First-principles data

We ran r2SCAN meta-GGA on monoclinic La3Ni2Ge4 (#12) and found that its volume per atom is 22 Å^3/atom.
In experiments on Al5C3N (P63mc), the volume is 11.22 Å³/atom (diffraction). We ran r2SCAN meta-GGA on hexagonal Al5C3N (#186) and found that its volume per atom is 11 Å^3/atom.
Measurements on Si3N4 (P63/m) find a volume of 10.42 Å³/atom (diffraction). When γ-trisilicon tetranitride (#227) is calculated with r2SCAN meta-GGA, the volume per atom is 8 Å^3/atom.
We ran r2SCAN meta-GGA on rhombohedral ordered Ta0.5Nb0.5C (#166) and found that its volume per atom is 11 Å^3/atom.
We ran r²SCAN+U on a random alloy of V1.5Ti1.5O5 (C2/c) and found that its volume per atom is 11 Å^3/atom.
We ran r²SCAN+rVV10 on rhombohedral BaCaNiGa (#160) and found that its volume per atom is 31 Å^3/atom.
When trigonal CaAs2O6 (#162) is calculated with r2SCAN meta-GGA, the volume per atom is 11 Å^3/atom.
We ran r2SCAN meta-GGA on SrRu2O6 (P63/mcm) and found that its volume per atom is 14 Å^3/atom.
We ran r²SCAN+rVV10 on a random mixed crystal of PbTeS (25.7% S) (#225) and found that its volume per atom is 32 Å^3/atom.
When a random alloy of Y1.5Lu0.5O3 (Ia-3) is calculated with r2SCAN meta-GGA, the volume per atom is 15 Å^3/atom.
When orthorhombic C19H20O (#36) is calculated with r²SCAN+rVV10, the volume per atom is 9 Å^3/atom.
We ran r2SCAN meta-GGA on a random mixed crystal of Co2Mn0.25Hf0.75Sn (#225) and found that its volume per atom is 15 Å^3/atom.